Task: estimate the PBE+D3 result for rhombohedral thallium oxide (Tl$_2$O) [R-3m, No. 166].
Answer: volume 23 Å3/atom
In experiments on it, the volume is 22.51 Å³/atom (diffraction).

Task: estimate the rev-vdW-DF2 result for α-NiS [P63/mmc].
Answer: E$_f$ -0.4 eV atom⁻¹
Experimentally, it has a formation enthalpy of -92.8 kJ/mol (NiAs type, 298 K).

Task: estimate the r²SCAN-L result for B2 RuAl.
Answer: unit cell dimension a 2.992 Å
In the lab, it shows a = 2.992 Å (diffraction).

Q: What does revTPSS give for TbScO3 [Pnma]?
A: The E$_f$ is -3.6 eV atom⁻¹.